{"formula": "defect chalcopyrite mercury indium selenide", "xc": "DD-RSH-CAM with spin-orbit coupling", "calculated E_gap [eV]": 1.61, "measured": "band gap 1.45 eV"}